DFT results

CoPd [#187], at the lattice parameters of CoAg by PBE -> net moment 1.16 μB/atom; vs lab value: unstrained CoPd (alloy, Fm-3m): saturation moment per atom 1.165 μB (magnetic induction)
MnSiSb2 [P3m1] by r²SCAN -> net moment 0.95 μB/atom
BiFeO<sub>3</sub> [#160], pressurized to 12 GPa by PBE+U (remark: doubtful) -> net moment 1.00 μB/atom; vs lab value: BiFeO3 (perovskite): saturation moment per atom 0.01 μB (in a saturating field, 5 K, weak ferromagnetism of canted antiferromagnet, epitaxial film, SQUID magnetometry)
Sc<sub>2</sub>V<sub>2</sub>GeSi [#99], uniaxially strained by -1% along [100] by PBE -> net moment 0.14 μB/atom
KNiW<sub>2</sub>O<sub>8</sub> [#164] by PBE+U -> net moment 0.00 μB/atom
TaTiN<sub>2</sub> [#25] by PBE -> net moment 0.00 μB/atom
Lu<sub>2</sub>Mn<sub>5</sub>Ga<sub>9</sub> [#139] by PBE -> net moment 0.42 μB/atom
CdMnTe<sub>2</sub> [#8], uniaxial [010] strain of +1.5%, laterally clamped by PW91 -> net moment 0.00 μB/atom